First-principles data

Within RPBE, the (11$\bar{2}$0) surface of TiSiC$_{2}$ (P6$_{3}$mc) (slab thickness = 8.0 Å) (remark: doubtful: it includes the strain energy of another functional's geometry) is found to have a surface energy of 1.7 J/m2.
The (10$\bar{1}$0) surface of anti-CdI2-type Ta$_{2}$C (slab thickness = 13.5 Å) was studied in DFT-PBE, where its surface energy equals 3.6 J/m2.
Within MACE-MPA-0 (machine-learned potential), the (100) surface of CaAgNiP2 (I-4m2) (6.1 Å film) is found to have a surface energy of 0.8 J/m2.
Within PBE+SOC, the (001) surface of Pt (slab thickness = 5.9 Å) (remark: doubtful: it includes the strain energy of another functional's geometry) is found to have a surface energy of 1.8 J/m2. Experimentally, Pt (Fm-3m) has a mean surface energy of 2.49 J/m² (by extrapolating the liquid's surface tension to 0 K).
Within PBE+U, the (010) surface of TiHfO$_{4}$ (P2$_{1}$/m) (slab thickness = 7.3 Å) (remark: doubtful: it includes the strain energy of another functional's geometry) is found to have a surface energy of 0.5 J/m2.
Within DFT-PBEsol, the (100) surface of TiGeSb (P4/nmm) (slab thickness = 5.5 Å) is found to have a surface energy of 1.5 J/m2.
Within DFT-PBE, the (111) surface of L12 FeNi$_{3}$ (Pm$\bar{3}$m) (slab thickness = 6.1 Å) is found to have a surface energy of 2.0 J/m2.
The (110) surface of double perovskite NbYBa$_{2}$O$_{6}$ (slab thickness = 12.0 Å) was studied in DFT-PBE, where its surface energy equals 1.2 J/m2.